How well do first-principles methods describe skutterudite SrPt4Ge12?

Debye temperature. Calculations give 169 K with r2SCAN. In the lab it is 220 K (polycrystal, calorimetric, T^3 term of the normal-state heat capacity below 6 K).

Superconducting temperature. Calculations give 5.5 K with PBEsol + SOC, by Allen and Dynes formula, 8.7 K with r2SCAN, by Allen and Dynes formula, 8 K with r2SCAN, 5.3 K with PBEsol + SOC, by McMillan's formula, 4.8 K with PBEsol + SOC and 8.2 K with r2SCAN, by McMillan's formula. Measurements give 5.1 K (filled skutterudite).